Computed values

* BaCa$_{3}$Ge$_{4}$O$_{12}$ in #6, (100) biaxial strain, ε$_{∥}$ = -3.6%, ε$_{⊥}$ = 0: hybrid DFT (HSE06) theoretical direct band gap 3.855 eV
* NiSeO in #198: BEEF-vdW average volume per atom 13.5 Å³ per atom
* indium vanadate (InVO$_{4}$) in #88: DFT (PBEsol) average volume per atom 10.9 Å³ per atom [expt.: InVO4 (Cmcm): volume 13.53 Å³/atom (diffraction)]
* C$_{2}$Cl$_{3}$N in #14, at p = 1.5 GPa: r²SCAN+D3(BJ) average volume per atom 18.5 Å³ per atom